HfSnO4 (hafnium tin oxide) (Cmmm), at p = 2.5 GPa / DFT (PBE) / computed minimum vertical band gap 2.499 eV
KLaCd2O4 (P4/mmm) / SevenNet-0 (machine-learned potential) / formation energy -1.75 eV/atom
NaTlO (sodium thallium oxide) (P6_3mc), biaxially strained by +0.5% in the (0001) plane / PET-OMat-S (machine-learned potential) (remark: without LO-TO splitting) / ω_max(Γ) 393 cm⁻¹
ScTe (Fm-3m) / DFT (PBE) / cell volume per atom 25.6 Å³/atom [experiment: ScTe (P63/mmc): volume = 24.71 Å³/atom (293 K, diffraction)]
TaMoN2 (tantalum molybdenum nitride) (P-3m1), biaxially strained by +1.6% in the (10-10) plane / DFT (LDA) / density of electronic states g(E) within roughly 0.2 eV on either side of the Fermi level 0.402 states/eV per atom / avg. Fermi velocity vF 5.942 10⁵ m/s
2H-AlN, uniaxial [11-20] strain of -2.4% / DFT (PBEsol) / wavenumber of the lowest-lying optical phonon at the Brillouin zone centre (negative if imaginary) 227.3 cm⁻¹ / ε∞ (isotropic average) 4.551 [experiment: unstrained AlN (P63mc): electronic permittivity = 4.6]
ordered SnS1.25Se0.75 (R3m), uniaxial [1-100] strain of -2.25% / HSE06@PBE / computed minimum vertical band gap 1.237 eV [experiment: unstrained SnS1.25Se0.75 (alloy, P-3m1): optical gap = 1.71 eV (300 K, piezoreflectance)]
Cu2Zn3O5 (copper zinc oxide) (R3m) / DFT (PBE) / formation energy -1.02 eV/atom
Ti2GaS4 (titanium gallium sulfide) (Fd-3m), at p = 9 GPa / DFT (PBEsol) / density of electronic states g(E) within roughly 0.4 eV on either side of the Fermi level 0.617 states/eV per atom
ordered Hg0.5Zn0.5Te (R3m), biaxially strained by +2% in the (0001) plane / DFT (PBEsol) / cell volume per atom 32.0 Å³/atom
Pd-Ni-Cd compound Pd2NiCd (Pmm2) / SevenNet-0 (machine-learned potential) / wavenumber of the lowest-lying optical phonon at the Brillouin zone centre (negative if imaginary) 69.67 cm⁻¹
MoReSe4 (P-6m2) / PBE+D3(BJ) / calculated density 8.559 g/cm^3 / average nearest-neighbour interatomic distance 2.525 Å / cell parameter a 3.255 Å / c-axis length 12.64 Å / average distance from the Mo site to its 6 nearest neighbors 2.524 Å
PbSi2C3 (Imm2), uniaxial [010] strain of +2.4% / PBEsol+D3(BJ) / strain-induced change in total energy 7.377 meV per atom / uniaxial stress (tension positive) 7.908 GPa
LiBiO3 (P21/c) / DFT (LDA) / computed band gap Eg 0.57 eV [experiment: LiBiO3 (Pccn): optical gap = 1.7 eV (diffuse reflectance)]
HfNb3N4 (C2/c) / DFT (r2SCAN) / density of electronic states g(E) within roughly 0.4 eV on either side of the Fermi level 0.293 states/eV per atom / energy difference ΔE with respect to the Imm2 ordered configuration -7.269 meV per atom
TaGe (tantalum germanide) (F-43m) / DFT (LDA) / cell volume per atom 23.5 Å³/atom